Relaxed structures from a DFT study of Li on Ge's site in GeSi (F-43m)

They can include metastable forms and reference structures, such as a clean host or a free molecule. Learned potentials proposed many of the starting structures, and made any amorphous part.

A periodic cell (Ge26LiSi27, charge +1), relaxed in DD-RSH-CAM:
54
Lattice="-8.3202 0 8.3202 0 8.3202 8.3202 -8.3202 8.3202 0" pbc="T T T"
Ge -2.896 2.9 0.056
Li -7.041 7.039 1.279
Ge -5.58 2.853 2.739
Si -4.175 4.197 4.144
Si -6.97 6.97 4.117
Si -9.747 9.738 4.121
Ge -8.273 2.894 5.421
Ge -2.799 2.791 5.52
Ge -5.544 5.622 5.5
Ge -8.361 8.348 5.504
Si -6.951 4.194 6.931
Si -9.744 6.97 6.896
Si -4.121 7.024 6.9
Si -12.519 9.738 6.893
Si -6.973 9.735 6.894
Si -9.746 12.523 6.893
Ge -5.596 2.758 8.296
Ge -8.36 5.585 8.279
Ge -2.813 5.565 8.292
Ge -11.136 8.348 8.279
Ge -5.595 8.33 8.267
Ge -8.373 11.113 8.265
Si -15.394 9.664 9.566
Si -6.989 12.511 9.649
Si -9.725 15.354 9.579
Si -9.709 4.2 9.694
Si -12.524 6.97 9.669
Si -6.964 6.952 9.673
Si -9.744 9.734 9.665
Si -4.204 9.684 9.674
Si -12.526 12.491 9.669
Ge -8.345 2.76 11.044
Ge -8.37 8.328 11.041
Ge -11.161 11.076 11.05
Ge -11.141 5.622 11.094
Ge -5.587 5.55 11.052
Ge -2.788 8.33 11.059
Ge -13.867 8.427 11.093
Ge -8.416 13.883 11.069
Si -6.966 9.685 12.434
Si -15.29 12.491 12.433
Si -9.811 12.485 12.441
Si -12.534 15.279 12.427
Si -9.742 7.021 12.513
Si -12.411 9.668 12.546
Ge -8.349 5.566 13.823
Ge -13.908 11.075 13.796
Ge -11.134 13.92 13.824
Ge -5.581 8.332 13.852
Ge -10.889 8.513 14.061
Si -12.514 12.482 15.145
Si -15.384 15.358 15.23
Si -8.572 8.507 16.395
Ge -13.892 13.884 16.541

A periodic cell (Ge26LiSi27, net moment 1 μB), relaxed in DD-RSH-CAM:
54
Lattice="-8.3202 0 8.3202 0 8.3202 8.3202 -8.3202 8.3202 0" pbc="T T T"
Li -7.046 7.06 1.272
Si -4.185 4.202 4.135
Si -6.962 6.975 4.107
Si -9.748 9.739 4.114
Ge -2.806 2.794 5.515
Ge -5.545 5.626 5.509
Ge -8.361 8.347 5.502
Si -6.965 4.194 6.901
Si -9.745 6.963 6.895
Si -4.113 7.037 6.872
Si -12.527 9.739 6.892
Si -6.967 9.735 6.893
Si -9.747 12.525 6.891
Ge -5.612 2.769 8.286
Ge -8.357 5.577 8.284
Ge -2.822 5.574 8.287
Ge -11.139 8.347 8.279
Ge -5.581 8.328 8.267
Ge -8.371 11.114 8.268
Si -15.407 9.664 9.553
Si -4.177 9.705 9.644
Si -9.718 15.357 9.572
Si -9.742 4.198 9.68
Si -12.534 6.974 9.677
Si -6.964 6.955 9.672
Si -9.746 9.733 9.672
Si -12.523 12.48 9.669
Si -6.985 12.514 9.653
Ge -8.354 2.771 11.029
Ge -2.794 8.33 11.047
Ge -5.588 5.546 11.051
Ge -11.132 5.625 11.092
Ge -8.371 8.324 11.056
Ge -13.869 8.463 11.091
Ge -11.158 11.078 11.071
Ge -5.582 11.154 11.058
Ge -8.423 13.888 11.065
Si -15.289 12.479 12.437
Si -12.533 15.279 12.428
Si -9.772 7.033 12.522
Si -6.997 9.703 12.46
Si -9.781 12.474 12.458
Si -12.383 9.638 12.574
Ge -8.354 5.574 13.814
Ge -5.593 8.332 13.846
Ge -13.886 11.076 13.801
Ge -8.369 11.134 13.848
Ge -11.137 13.906 13.821
Ge -10.815 8.569 14.135
Si -12.495 12.47 15.177
Si -15.39 15.359 15.238
Si -8.604 8.541 16.363
Ge -13.894 13.888 16.533
Ge -11.104 11.133 16.595
